## γ-HMnO2 (space group P21/c, #14)
mBJ results
highest spin moment of any atom: 3.591 μB

## yavapaiite-type BaMoP2O8
LDA results
highest spin moment of any atom: 1.551 μB
experiment: ordered moment = 1.42 μB (monoclinic yavapaiite-type, for Mo, 1.5 K, neutron powder diffraction)

## CsVBr3 (space group P63/mmc, #194), in the ferromagnetic phase
PW91 results
highest spin moment of any atom: 1.976 μB
experiment: CsVBr3 (CsNiCl3 type, P63/mmc): ordered moment = 1.8 μB (for V, extrapolated to 0 K, neutron diffraction)

## spherocobaltite (CoCO3), -1.5% uniaxial deformation along [0001]
PBE results
highest spin moment of any atom: 2.485 μB
total energy per atom referenced to zero strain: 0.733 meV atom⁻¹
uniaxial stress (tension positive): -1.733 GPa

## Sr4CaMn5O15 (space group P2/m, #10)
r2SCAN results
highest spin moment of any atom: 2.790 μB

## pyrophanite (MnTiO3) (space group R-3, #148)
PBEsol results
highest spin moment of any atom: 4.325 μB
experiment: ordered moment = 4.55 μB (I, for Mn, neutron diffraction)

## Na2Co4Zn2O7 (space group P42nm, #102)
r2SCAN results
highest spin moment of any atom: 2.530 μB

## NaCrMn3O8 (space group P-1, #2)
HSE06 results
highest spin moment of any atom: 2.975 μB

## VPtSe4 (space group P2/m, #10)
HSE06 results
highest spin moment of any atom: 1.687 μB

## Fe3CuSbP (space group Pmc21, #26)
PBE results
highest spin moment of any atom: 2.240 μB

## Cs2Rb2Fe3O5 (space group P-1)
PBE+U results
highest spin moment of any atom: 3.690 μB

## Y3VB7 (space group Cmcm, #63)
PBE results
highest spin moment of any atom: 0.000 μB

## MnZrSiO5 (space group P-1, #2)
PBE+U results
highest spin moment of any atom: 4.620 μB

## Cr2AgO4 (space group Fd-3m, #227)
r2SCAN results
highest spin moment of any atom: 2.770 μB

## KCoSiO4 (space group Cc, #9)
PBE+U results
highest spin moment of any atom: 3.060 μB

## GdScF6 (space group P-3m1, #164)
PBE results
highest spin moment of any atom: 6.785 μB

## NaMnZrO4 (space group Imma, #74)
PBE+U results
highest spin moment of any atom: 3.880 μB

## rutile VO2 (space group P42/mnm), spins ferromagnetic
HSE06 results
highest spin moment of any atom: 1.026 μB

## HfTi2VO8 (space group P2, #3), (010) plane strained biaxially by -0.8%
HSE06 results
highest spin moment of any atom: 0.765 μB

## WMoZn12 (space group R-3m), -3% biaxial strain in the (0001) plane
PW91 results
highest spin moment of any atom: 0.165 μB
total energy per atom referenced to zero strain: 25.53 meV atom⁻¹
mean biaxial stress (tension positive): -9.334 GPa

## double perovskite Sr2NiTeO6 (space group C2/m, #12), at the lattice parameters of Sr2ZnTeO6
PBE results
highest spin moment of any atom: 1.571 μB

## Pb2HfRuO6 (space group P4/mmm), at 3 GPa
HSE06 results
remark: doubtful: the cells may be in different spin or electronic states, so their differences needn't come from the stated change
highest spin moment of any atom: 1.231 μB

## RbGdSiSe4 (space group P212121, #19)
PBE+U results
highest spin moment of any atom: 6.880 μB

## LiPbFe2F9 (space group C2/c, #15)
PBE+U results
highest spin moment of any atom: 4.420 μB